DFT results

zinc-blende GaAs [F-43m]
functional: GFN1-xTB (tight binding)
volume per atom: 24.1 A^3/atom
experimental value: volume = 22.59 Å³/atom (diffraction)

Co3Ni3Sn4S4 [Cm]
functional: DFT-PBEsol
lattice parameter a: 9.216 Å
b-axis lattice constant: 5.323 Å
unit-cell parameter c: 9.279 Å
ρ: 7.406 g cm⁻³
mean distance to the closest neighbouring atom: 2.289 Å
β (conventional cell): 109.7 °

TaMo2ReS8 [Pmm2], neutral Mo interstitial, 24-atom cell
functional: DFT (LDA)
remark: doubtful
total magnetic moment per cell: 0.001 μ_B

cubic BAs [F-43m], (110) surface, 15.2 Å film
functional: PET-OMAD-S (machine-learned potential)
surface formation energy: 1.62 J/m²

vacancy-ordered double perovskite Rb₂TeCl₆
functional: SevenNet-l3i5 (machine-learned potential)
volume per atom: 32.7 A^3/atom
experimental value: volume = 29.66 Å³/atom (diffraction)

monoclinic Sn₂S₃Se [C2/m, no. 12], two-dimensional structure, 1 layer thick
functional: PBE+D3(BJ)
electron effective mass m*: 0.37 mₑ

orthorhombic MgCd₂Zn₂Te₅ [Imm2, no. 44]
functional: SevenNet-l3i5 (machine-learned potential)
remark: without LO-TO splitting
highest phonon wavenumber at q = 0 (without LO–TO splitting): 247 cm^-1

orthorhombic AgBiS [Pnma, no. 62], Cl replacing S (Cl_S), 1 of 8 replaced
functional: DFT-PBE
ΔE_sub: -0.10 eV